## AlGe2Sb (I-42d), on the lattice of GaGe2Sb
HISS results
theoretical band-gap energy: 1.1 eV

## silver copper aluminum oxide AgCuAl2O4 (P-6m2), -0.5% biaxial strain in the (0001) plane
r2SCAN meta-GGA results
(0001) out-of-plane strain: 0.141 %

## Ca-Sc-Zn compound CaScZn4 (F-43m)
r2SCAN meta-GGA results
V/N: 18 Å³/atom

## SnPt2S4Se2 (P3m1), -1.5% uniaxial strain along [1-100]
optB88-vdW results
theoretical band-gap energy: 0.4 eV

## Rb3SbF6 (R3)
r2SCAN meta-GGA results
lattice parameter a: 6.835 angstrom
mass per unit volume: 3.968 g/cc
mean NN distance: 2.337 angstrom
average nearest-neighbor distance around Rb (CN = 6): 2.816 angstrom

## Fr2Mn2BrCl5 (Amm2)
r2SCAN meta-GGA results
remark: not the ground state; doubtful
hole effective mass (harmonic mean over directions): 1.865 m0

## SnGe3Se2STe (Pm)
GLLB-SC results
me*: 0.79 m0

## ZnAsTe (Pmn2_1)
HISS results
DOS near EF (about ±0.2 eV): 0.347 states/eV per atom

## Zr3NiAuCuAl3 (P-6)
DFT (PBEsol) results
remark: doubtful
phonon-limited basal-plane resistivity at room temperature: 184.7 μΩ-cm
phonon-induced electrical resistivity in the c direction at room temperature: 48.54 μΩ-cm
electron-phonon coupling constant λ: 0.343
average distance an electron travels between collisions at room temperature: 3.601 nm

## CaSnO3 (R-3), -3% uniaxial strain along [11-20]
HSE06 hybrid DFT results
V/N: 13 Å³/atom
measured: unstrained CaSnO3 (R-3): volume = 13.29 Å³/atom (diffraction)

## lutetium nickel silicide LuNi2Si2 (I4/mmm), -2% uniaxial strain along [100]
DFT (PBEsol) results
V/N: 14 Å³/atom

## cadmium mercury zinc selenide CdHgZnSe3 (Pmm2)
DFT (PBEsol) results
V/N: 26 Å³/atom

## tetragonal zircon BVO, +1.6% uniaxial strain along [100], other dimensions held
r2SCAN meta-GGA results
softest optical mode frequency at q = 0 (negative if unstable): 36.10 cm^-1

## Sr-La-Pd-Au compound SrLaPd6Au4 (Immm)
MACE-MPA-0 (machine-learned potential) results
ΔEf: -0.5 eV atom⁻¹

## magnesium manganese mercury telluride Mg3Mn2HgTe6 (P3m1)
MACE-MPA-0 (machine-learned potential) results
remark: not the ground state
ΔEf: -0.5 eV atom⁻¹

## ThCr2Si2-type GdIr2Si2
mBEEF results
total magnetic moment per atom: 0.0 μB per atom

## In2Al2P3As (R3m), +2% uniaxial strain along [0001], other dimensions held
DD-RSH-CAM results
theoretical band-gap energy: 1.5 eV

## ordered Si0.5Ge0.5O2 (I-4m2)
RPA@r2SCAN results
ΔEf: -2.3 eV atom⁻¹

## C3BrN (P21/m), at 2 GPa
DD-r2SCANH results
theoretical band-gap energy: 5.6 eV

## Pt-Ag-Bi compound PtAgBi2 (P-3m1)
DFT (PBEsol) results
DOS near EF (about ±0.4 eV): 0.380 states/eV per atom

## magnesium yttrium gallium germanide MgYGaGe2 (P3m1)
HSE06 hybrid DFT results
softest optical mode frequency at q = 0 (negative if unstable): 94.64 cm^-1

## In4NP3 (R3m), +1% biaxial strain in the (0001) plane
PET-OMAD-S (machine-learned potential) results
V/N: 23 Å³/atom

## SrNbNO2 (P4mm), +1.5% shear strain between [100] and [001]
DFT (PBEsol) results
remark: without LO-TO splitting
highest phonon wavenumber at q = 0 (without LO–TO splitting): 782 cm^-1

## Cd4Hg2S3Te2Se (Cm)
HISS results
me*: 0.12 m0